crystal & symmetry & method & average volume per atom [Å^3/atom] & observed \\
\hline
Rh$_2$NiFe$_3$ & Cmmm & DFT-r2SCAN & 12.8 & - \\
RbFrTe & Pnma & r2SCAN+rVV10 & 48.7 & - \\
Rb2Mg5Pb3 & I4/mmm & DFT-r2SCAN & 31.2 & - \\
In$_3$Ag$_2$CuLa$_3$ & P-62m & DFT-r2SCAN & 25.2 & - \\
Rh$_3$GaO$_6$ & P2/m & DFT-r2SCAN & 10.8 & - \\
RuMoLaP$_2$ & I-4m2 & DFT-r2SCAN & 18.2 & - \\
Sn$_3$BaSb$_4$ & Pnma & r2SCAN+rVV10 & 33.7 & - \\
ScHgCsBr$_6$ & P312 & r2SCAN+rVV10 & 38.3 & - \\
Cs$_3$SbSe$_4$ & Pnma & r2SCAN+rVV10 & 39.4 & - \\
BaIn2Sb2 & P63/mmc & r2SCAN+rVV10 & 35.3 & - \\
Ti$_4$Tl$_2$O$_9$ & C2/m & DFT-r2SCAN & 14.0 & volume = 13.78 Å³/atom (diffraction) \\
La$_8$GeP$_5$ & I-4 & r2SCAN+rVV10 & 26.4 & - \\
Ga$_4$PdBa & Pmma & DFT-r2SCAN & 21.7 & - \\
CoCu$_3$K$_2$F$_{12}$ & P-1 & r2SCAN+U & 13.9 & - \\
BaRbAsSe$_4$ & P2$_1$/m & r2SCAN+rVV10 & 32.4 & - \\
Cu$_2$Pd$_9$Sb & P4/mmm & DFT-r2SCAN & 14.8 & - \\